rhombohedral CsGeF₃ [R3c] | LDA | calculated lowest direct band-gap energy E_dir: 4.273 eV
tetragonal CaSiAs₂ [I4̄2d] | r2SCAN | density ρ: 3.748 g/cc | nearest-neighbor distance averaged over all atoms: 2.494 Å | unit cell dimension a: 6.818 Å | c-axis length: 8.309 Å | average of the 4 shortest interatomic distances from the Ca site: 2.967 Å
orthorhombic NbZrTa₂Si₂ [Fmm2] | r2SCAN | density of states within about 0.2 eV of the Fermi energy: 0.586 states/eV per atom | directionally averaged bare plasma frequency: 3.913 eV | direction-averaged ρλ: 13.91 10⁻¹⁶ Ω m²
monoclinic Ag₂CdSiSe₃Te [Cm], under biaxial strain of -3% in the (100) plane | PBEsol (remark: without LO-TO splitting) | top zone-centre optical mode: 412 cm-1
monoclinic Mg₂HfIn [C2/m] | r²SCAN+SOC | density of states within about 0.4 eV of the Fermi energy: 0.405 states/eV per atom
ScAuGe [P63mc], +0.5% uniaxial strain along [11-20] | PBEsol | cell volume per atom: 18.2 A^3/atom; vs measured: unstrained ScAuGe (P63mc): volume 18.34 Å³/atom (diffraction)
AgZnScSe3 [Cm] | HSE06 | density ρ: 4.785 g/cc | nearest-neighbor distance averaged over all atoms: 2.509 Å | unit cell dimension a: 13.89 Å | unit-cell parameter b: 4.197 Å | c-axis length: 6.013 Å | β (conventional cell): 115.7 deg
trigonal Mg₃Ir₂ZnSi₂ [P3m1] | HSE06 | calculated band gap Eg: 0.00 eV
tetragonal HfNbMn₂ [P4/mmm] | r2SCAN | ΔEf: 0.00 eV per atom
rhombohedral CsNa₂RhCl₆ [R3̄] | r2SCAN | cell volume per atom: 31.0 A^3/atom
HfZrV2Ge2 [I4mm] | PBEsol | bulk elastic modulus: 163 GPa
trigonal Lu₂CuAl₃ [P3m1] | HSE06 | cell volume per atom: 19.7 A^3/atom
hexagonal Lu₄SnC₂Bi [P6̄m2] | HSE06 | bulk elastic modulus: 90 GPa
rhombohedral AlPt₂Zn₂Ga₂ [R3̄m] | TM | density of states within about 0.2 eV of the Fermi energy: 0.311 states/eV per atom
rhombohedral LuFClI [R3m], at the lattice parameters of LaFClI | SevenNet-l3i5+D3(BJ) (machine-learned potential) (remark: without LO-TO splitting) | top zone-centre optical mode: 255 cm-1
trigonal Pt₃S₂Se₄ [P3̄m1] | rev-vdW-DF2 | elastic stiffness coefficient c33: 31.91 GPa | elastic stiffness coefficient c44: 31.93 GPa | Poisson's ratio from the Hill-averaged bulk and shear moduli: 0.224
triclinic In₃GaS₄Te₂ [P1] | r2SCAN | ε(0): 11.3
monoclinic gallium(III) sulfide [Cc], under uniaxial strain of -0.5% in the [010] direction | rev-vdW-DF2 | calculated band gap Eg: 1.69 eV; vs measured: unstrained Ga2S3 (Cc): band gap 3.4 eV
monoclinic Sc₄N₂O₃ [C2/m] | SevenNet-l3i5 (machine-learned potential) | cell volume per atom: 12.6 A^3/atom
tetragonal WO3 [P4/ncc], +1% biaxial strain in the (001) plane | HSE06 (remark: doubtful) | calculated band gap Eg: 1.74 eV; vs measured: unstrained WO3 (γ, monoclinic I): band gap 2.6 eV (298 K)
trigonal Hg₃ZnS₃Se [P3m1] | LDA+SOC (remark: doubtful: it includes the strain energy of another functional's geometry) | ΔEf: -0.34 eV per atom
monoclinic Ag₄SrPbO₄ [C2] | OFR2 (remark: doubtful: the cell and its end members may not have kept one structure) | mixing energy relative to Ag₂PbO₂ and Ag₂SrO₂ in the C2/c structure: 3.148 meV atom⁻¹
monoclinic Ca₅MgSSe₅ [Cm] | LDA | ΔEf: -2.00 eV per atom
trigonal Nb₅WC₃ [P3m1] | r2SCAN | ΔEf: -0.53 eV per atom
orthorhombic NbIrCuPt [Pmmm] | PBEsol | density ρ: 15.64 g/cc | nearest-neighbor distance averaged over all atoms: 2.678 Å | unit cell dimension a: 3.727 Å | unit-cell parameter b: 3.846 Å | c-axis length: 4.027 Å | average of the 12 shortest interatomic distances from the Cu site: 2.735 Å
cubic Ga₅AgS₈ [F4̄3m], at the lattice parameters of Sc₅AgS₈ | LDA | density of states within about 0.4 eV of the Fermi energy: 0.263 states/eV per atom
monoclinic GeS₂O₈ [C2/m] | LDA | cell volume per atom: 12.1 A^3/atom
rhombohedral Pb₂Zn₂Se₃Te [R3m] | HSE06 | cell volume per atom: 31.9 A^3/atom
rhombohedral In₄AlN₄Sb [R3m] | r2SCAN (remark: without LO-TO splitting) | top zone-centre optical mode: 732 cm-1
cubic CuHf₃N₄ [Pm3̄m] | r2SCAN | electron-phonon coupling strength λ: 0.420 | average distance an electron travels between collisions at 300 K: 6.670 nm
tetragonal MgZn₂Se₃ [I4̄m2] | optPBE-vdW | cell volume per atom: 24.9 A^3/atom
tetragonal LiCa₂PO [P4/mmm] | MACE-MPA-0 (machine-learned potential) | elastic stiffness coefficient c44: 42.15 GPa | Poisson's ratio from the Hill-averaged bulk and shear moduli: 0.211 | polycrystalline longitudinal sound velocity: 6.979 km/s | polycrystalline transverse sound velocity: 4.225 km/s | ΘD (elastic): 534.4 K